r2SCAN+D3(BJ) run on trigonal ZrSeS (space group P3m1, #156), on the lattice of SnSeS finished: calculated smallest direct gap = 1.542 eV
r2SCAN run on InBSbAs (space group R3m) finished: calculated E_gap = 0.00 eV
r2SCAN+rVV10 run on Pb2BiNbO6 (space group Pmm2), at 2 GPa finished: effective mass of electrons = 0.51 m_e
PBE run on orthorhombic ordered GaTe₀.₇₅S₀.₂₅ (space group Cmmm, #65) finished: volumetric mass density = 5.276 g cm⁻³, ⟨dNN⟩ = 2.746 Å, lattice parameter a = 6.611 Å, b-axis lattice constant = 11.48 Å, unit-cell edge length c = 11.50 Å, mean distance between the Ga site and its first-shell neighbors = 2.967 Å
r2SCAN+rVV10 run on trigonal ZrWSe₄ (space group P3m1, #156), on the lattice of WPtSe4 finished: ⟨dNN⟩ = 2.600 Å, ⟨dNN⟩ (Zr site, 6-fold coordination) = 2.639 Å
PBEsol run on trigonal ordered In₀.₂₅Al₀.₇₅N (space group P3m1, #156) finished: lowest optical-branch frequency at the BZ center (negative for an imaginary mode) = 93.90 1/cm
GW (G0W0 from PBE) run on cubic ordered Ga₀.₂₅Sc₀.₇₅N (space group P4̄3m, #215) finished: calculated E_gap = 2.92 eV
r2SCAN+D3(BJ) run on rhombohedral Sb (space group R3̄m, #166) (remark: doubtful: it includes the strain energy of another functional's geometry) finished: ΔE relative to R3̄m = -11.10 meV atom⁻¹
PBEsol run on wurtzite GaAs (space group P6₃mc, #186) finished: V/N = 22.6 Å^3/atom; vs lab value: GaAs (F-43m): volume 22.59 Å³/atom (diffraction)
PBE run on rhombohedral ordered Hg₀.₅Zn₀.₅Se₀.₅Te₀.₅ (space group R3m, #160) (remark: without LO-TO splitting) finished: ω_max(Γ) = 193 1/cm
PBE run on hexagonal VSeS (space group P6̄m2, #187), on the lattice of MoSeS finished: density of electronic states g(E) within roughly 0.4 eV on either side of the Fermi level = 0.431 states/eV per atom, spin polarisation in the vicinity of the Fermi level = -12.59 %, highest spin magnetic moment among all atomic sites = 1.099 μB
PW91 run on VNbCN (space group P3m1), +3% biaxial strain in the (11-20) plane, other dimensions held finished: density of electronic states g(E) within roughly 0.2 eV on either side of the Fermi level = 0.555 states/eV per atom, mean carrier speed at the Fermi energy = 3.183 10⁵ m/s
PET-MAD-S 1.6 (machine-learned potential) run on AuI (space group Cmcm) finished: V/N = 29.0 Å^3/atom; vs lab value: AuI (P42/ncm): volume 32.48 Å³/atom (diffraction)
SCC-DFTB (tight binding) run on hcp Ag, started as hcp finished: density of electronic states g(E) within roughly 0.2 eV on either side of the Fermi level = 0.354 states/eV per atom, mean carrier speed at the Fermi energy = 11.11 10⁵ m/s, ΔE relative to R3̄m = 0.84 meV atom⁻¹
r2SCAN run on tetragonal ordered Zn₂Ge₀.₅Si₀.₅O₄ (space group I4̄, #82), +2% uniaxial strain along [110], other dimensions held finished: effective mass of electrons = 0.31 m_e
PBEsol run on cubic CSiO₄ (space group F4̄3m, #216) finished: volumetric mass density = 2.152 g cm⁻³, ⟨dNN⟩ = 1.406 Å, lattice parameter a = 6.849 Å, ⟨dNN⟩ (C site, 4-fold coordination) = 1.367 Å